Calculated properties

[PET-OMat-S (machine-learned potential)] hexagonal Mo3RuSi4 (#187): atomic volume = 14.5 Å3/atom
[MACE-MPA-0 (machine-learned potential)] Cs2AgTaS4 (Fddd): atomic volume = 34.5 Å3/atom [experiment: volume = 32.40 Å³/atom (diffraction)]
[SevenNet-l3i5 (machine-learned potential)] hexagonal Nb3Te4 (#176): atomic volume = 26.5 Å3/atom [experiment: volume = 25.69 Å³/atom (diffraction)]
[PW91] monoclinic InGa5P3As3 (#6): atomic volume = 23.3 Å3/atom